Simulation summary

Calculations on La$_2$MgMoO$_6$ (P$\bar{1}$) with r2SCAN+U yield an AFM–PM transition temperature T$_N$ of 18 K, a magnetic ordering temperature in the mean-field approximation of 25 K, a Weiss temperature of -18 K, a spin-wave bandwidth of 7.3 meV, a maximum magnon velocity of 3.7 km s⁻¹ and a slowest magnon speed of 1.7 km s⁻¹.
Calculations on GaCrCl2F (P4/mmm) with r2SCAN+U yield an AFM–PM transition temperature T$_N$ of 33 K, a magnetic ordering temperature in the mean-field approximation of 96 K, a Weiss temperature of -53 K, a spin-wave bandwidth of 15 meV, a maximum magnon velocity of 5.8 km s⁻¹ and a slowest magnon speed of 0.57 km s⁻¹.
Calculations on Li$_3$FeRhO$_5$ (P$\bar{1}$) with r2SCAN+U yield an AFM–PM transition temperature T$_N$ of 75 K, a magnetic ordering temperature in the mean-field approximation of 169 K, a Weiss temperature of 2.3 K, a spin-wave bandwidth of 135 meV, a maximum magnon velocity of 4.8 km s⁻¹ and a slowest magnon speed of 1.6 km s⁻¹.
With r2SCAN+U, we obtain for HfVO4 (P2/c) an AFM–PM transition temperature T$_N$ of 5.2 K, a magnetic ordering temperature in the mean-field approximation of 6.7 K, a Weiss temperature of 1.4 K, a spin-wave bandwidth of 4.9 meV, a maximum magnon velocity of 1.1 km s⁻¹ and a slowest magnon speed of 0.77 km s⁻¹.
Calculations on Co$_5$RhO$_8$ (R$\bar{3}$m) with r2SCAN+U yield an AFM–PM transition temperature T$_N$ of 72 K, a magnetic ordering temperature in the mean-field approximation of 93 K, a Weiss temperature of -52 K, a spin-wave bandwidth of 23 meV and a maximum magnon velocity of 7.0 km s⁻¹.
With r2SCAN+U, we obtain for CoAs$_2$O$_6$ (P$\bar{3}$1m) an AFM–PM transition temperature T$_N$ of 19 K, a magnetic ordering temperature in the mean-field approximation of 26 K, a Weiss temperature of -27 K, a spin-wave bandwidth of 4.6 meV, a maximum magnon velocity of 3.1 km s⁻¹ and a slowest magnon speed of 2.2 km s⁻¹. As measured, it has a Néel temperature of 20 K.
Calculations on Sr2OsO5(OH) (P1) with r2SCAN yield an AFM–PM transition temperature T$_N$ of 16 K, a magnetic ordering temperature in the mean-field approximation of 26 K, a Weiss temperature of -32 K, a spin-wave bandwidth of 15 meV, a maximum magnon velocity of 11 km s⁻¹ and a slowest magnon speed of 2.0 km s⁻¹.
With r2SCAN+U+rVV10, we obtain for CoCl$_2$·2H$_2$O (C2/m) an AFM–PM transition temperature T$_N$ of 12 K, a magnetic ordering temperature in the mean-field approximation of 24 K, a Weiss temperature of 9.6 K, a spin-wave bandwidth of 8.4 meV, a maximum magnon velocity of 0.95 km s⁻¹ and a slowest magnon speed of 0.42 km s⁻¹. Experimentally, it has a Néel temperature of 17.2 K.